Simulation summary

According to GW (G0W0 from PBE), InAlPAs (Pmm2) (-1.2% biaxial strain in the (001) plane) has a calculated bandgap of 1.5 eV.

According to HSE06@PBE, MgCdZnO<sub>3</sub> (P3m1) has a calculated bandgap of 1.9 eV.

According to DFT-PBE, Ba2ZrTiO6 (P4/mmm) (-4.5% biaxial strain in the (001) plane, other dimensions held) has a calculated bandgap of 2.0 eV. Experimentally, unstrained Ba2ZrTiO6 (alloy, Pm-3m) has a band gap of 3.3 eV (diffuse reflectance).

According to HSE06+D3(BJ)-ATM, Al2SeS (P-3m1) has a calculated bandgap of 1.9 eV.

At the DFT-r2SCAN level, GeC (P63/mmc) (started as NiAs type) shows a calculated bandgap of 0.0 eV.

At the GLLB-SC level, ordered Mg<sub>0.5</sub>Zn<sub>0.5</sub>Cl<sub>2</sub> (P2/m) shows a calculated bandgap of 6.8 eV.

At the LDA (VWN) level, Mg<sub>2</sub>GeSiO<sub>6</sub> (R3) shows a calculated bandgap of 4.3 eV.

At the PBE0@PBE level, LiBSiS4 (I-4) shows a calculated bandgap of 4.7 eV.

At the DFT (LDA) level, B<sub>3</sub>AlN<sub>2</sub>As<sub>2</sub> (P3m1) shows a calculated bandgap of 0.0 eV.

According to DFT-PBEsol, InGaScAlO<sub>6</sub> (Cm) (+2.4% biaxial strain in the (001) plane) has a calculated bandgap of 2.4 eV.

According to DFT-PBEsol, HoAs (Fm-3m) (+1.5% biaxial strain in the (110) plane) (remark: not the ground state) has a calculated bandgap of 0.0 eV.

At the rev-vdW-DF2 level, ordered GeS<sub>0.25</sub>Se<sub>0.75</sub> (Cc) shows a calculated bandgap of 0.7 eV. As measured, GeS0.25Se0.75 (alloy, Pnma) has a band gap of 1.27 eV (nanostructure, diffuse reflectance).